Simulation summary

cesium rubidium bromide Cs5RbBr6 [P-3m1]
functional: PBEsol
calculated minimum vertical band gap: 4.300 eV

Ti3Fe5 [Im-3m], -2% biaxial strain in the (001) plane
functional: PBEsol
electronic DOS in a window of about ±0.2 eV centered on the Fermi energy: 0.663 states/eV per atom
spin polarization around the Fermi energy: 41.67 %
maximum local spin moment: 2.344 μ_B
average in-plane stress (tensile positive): -7.886 GPa

InPS4 [I-4], biaxially strained by +0.75% in the (100) plane
functional: r²SCAN
cell length c: 9.114 Å
density: 3.009 g/cm³
⟨dNN⟩: 2.125 Å
shortest S–neighbor distance in the first coordination shell: 2.049 Å
longest S–X distance (X = first-shell neighbor): 2.051 Å
εzz (z normal to the (100) plane): -0.502 %
experiment: unstrained InPS4 (I-4): a = 5.623, c = 9.058 Å (diffraction); unstrained InPS4 (tetragonal, I-4): density = 3.177 g/cm³ (calculated from X-ray cell)

Ti3AlC [Pm-3m]
functional: SevenNet-0 (machine-learned potential)
ΔEf: -0.63 eV atom⁻¹

Mo9PtNiCu intermetallic [P4mm]
functional: MACE-MPA-0 (machine-learned potential)
ΔEf: 0.06 eV atom⁻¹

strontium nickel boride Sr5Ni14B10 [Fmmm]
functional: PBE
magnetic moment per atom: 0.00 μB/atom

Ni3Pd3Sn2 intermetallic [Pm]
functional: PET-OMat-S (machine-learned potential)
remark: without LO-TO splitting
highest Γ-point phonon frequency: 220 cm^-1

WMoO6, sheet
functional: LDA
remark: doubtful
ionization potential: 8.22 eV

ordered In1.5Ga1.5BN4 [P3m1]
functional: MACE-MPA-0 (machine-learned potential)
remark: without LO-TO splitting
highest Γ-point phonon frequency: 1045 cm^-1

magnesium zinc oxide Mg5ZnO6 [C2/m]
functional: PBE
effective mass of electrons: 0.32 m_0

Ga3TeSeS, sheet
functional: r²SCAN
⟨dNN⟩: 2.431 Å
out-of-plane distance between the outermost atoms: 5.204 Å
unit-cell edge length a: 3.827 Å
lattice parameter b: 19.74 Å
average distance from the Ga site to its 4 nearest neighbors: 2.479 Å

RhPt intermetallic [R-3m], biaxially strained by +0.8% in the (0001) plane
functional: PET-MAD-S 1.6 (machine-learned potential)
ΔE vs. the undeformed cell: 2.309 meV per atom
average in-plane stress (tensile positive): 3.137 GPa

SnGe2O6 [C2/c], biaxially strained by +0.5% in the (001) plane
functional: rigid-ion Morse (force field)
ΔE vs. the undeformed cell: 0.441 meV per atom
average in-plane stress (tensile positive): 1.014 GPa

Si4GeSn3 [P2], -1% biaxial strain in the (001) plane
functional: MACE-MPA-0 (machine-learned potential)
ΔE vs. the undeformed cell: 1.248 meV per atom
average in-plane stress (tensile positive): -0.772 GPa

wurtzite boron nitride, (0001) in-plane biaxial strain of -2.25%, no out-of-plane cell relaxation
functional: GFN1-xTB (tight binding)
ΔE vs. the undeformed cell: 21.21 meV per atom
average in-plane stress (tensile positive): -26.91 GPa

RbAlO2 (rubidium aluminate) [Pna2_1], biaxially strained by -3% in the (001) plane
functional: PBE
ΔE vs. the undeformed cell: 12.17 meV per atom
average in-plane stress (tensile positive): -4.321 GPa

ordered W0.5Mo0.5Si2 [Cmmm], biaxially strained by -3% in the (100) plane
functional: PBE
electronic DOS in a window of about ±0.2 eV centered on the Fermi energy: 0.074 states/eV per atom

RbCdBr3 [P63mc]
functional: SevenNet-0 (machine-learned potential)
volume per atom: 35.5 Å³ per atom

sodium zinc telluride Na2Zn3Te4 [P-43m]
functional: LDA
volume per atom: 28.1 Å³ per atom

ordered SnS0.5Se1.5 [C2/m], (100) in-plane biaxial strain of +2%, no out-of-plane cell relaxation
functional: PBE+D3(BJ)
⟨dNN⟩: 2.701 Å
shortest Se–neighbor distance in the first coordination shell: 2.738 Å
longest Se–X distance (X = first-shell neighbor): 2.761 Å

TiTaGe2 [Amm2]
functional: PBEsol
remark: doubtful
lattice parameter b: 2.998 Å

CuSn3 intermetallic [P6_3/mmc]
functional: PBE
electronic DOS in a window of about ±0.2 eV centered on the Fermi energy: 0.574 states/eV per atom

MnP3O9 (manganese(III) metaphosphate) [Cc]
functional: PBE+U
maximum local spin moment: 3.870 μ_B

Cu2FeGeTe4 [I-42m], at 4 GPa
functional: PBE
magnetic moment per atom: 0.41 μB/atom

ordered PbHf0.5Ti0.5O3 [P4mm]
functional: PBE
ΔEf: -2.46 eV atom⁻¹

platinum molybdenum selenide PtMoSe4, 2D sheet
functional: PBEsol
electronic DOS in a window of about ±0.2 eV centered on the Fermi energy: 0.766 states/eV per atom

Al7P3As4 [C2], biaxially strained by -1% in the (001) plane
functional: PBE
directionally averaged hole effective mass (harmonic mean): 0.290 m_0
ΔE vs. the undeformed cell: 1.983 meV per atom
average in-plane stress (tensile positive): -1.398 GPa

RbLaAsCl [R3m], +1% biaxial strain in the (0001) plane, other dimensions held
functional: SevenNet-0 (machine-learned potential)
ΔE vs. the undeformed cell: 1.783 meV per atom
average in-plane stress (tensile positive): 0.744 GPa

indium aluminum oxide InAlO3 [R3]
functional: PBE
effective mass of electrons: 0.28 m_0

scandium gallium nitride Sc2GaN3 [P3m1], using the In2GaN3 cell parameters
functional: MACE-MPA-0 (machine-learned potential)
arithmetic mean of the Voigt and Reuss shear moduli: 49.63 GPa
polycrystalline Young's modulus (Hill): 126.4 GPa
single-crystal elastic constant C11: 174.2 GPa
single-crystal elastic constant C12: 64.69 GPa
single-crystal elastic constant C13: 55.51 GPa
single-crystal elastic constant C33: 143.8 GPa

SrCuPt intermetallic [Imma]
functional: SevenNet-0 (machine-learned potential)
lowest zone-centre optic mode frequency (negative when imaginary): 81.69 cm^-1

Fe3GaBi intermetallic [R-3m], biaxially strained by -0.8% in the (0001) plane
functional: PET-OMat-S (machine-learned potential)
ΔE vs. the undeformed cell: 1.217 meV per atom
average in-plane stress (tensile positive): -1.612 GPa